compound  symmetry  method  result  measured
β-lithium aluminide  -  r2SCAN meta-GGA  formation enthalpy -0.2 eV atom⁻¹  formation enthalpy = -13 kcal/mol (298 K)
galena (PbS)  Fm-3m  r2SCAN meta-GGA  a 5.980 Å  a = 5.936 Å (galena)
CsH2PO4  P21/m  vdW-DF-cx  formation enthalpy -1.9 eV atom⁻¹  formation enthalpy = -374 kcal/mol (298 K)
CsSmCdSe3  Cmcm  PBE+D3  a 4.292 Å; cell length b 15.846 Å; c lattice constant 11.175 Å  a = 4.3, b = 15.779, c = 11.201 Å (153 K, diffraction, on the paper's own axes)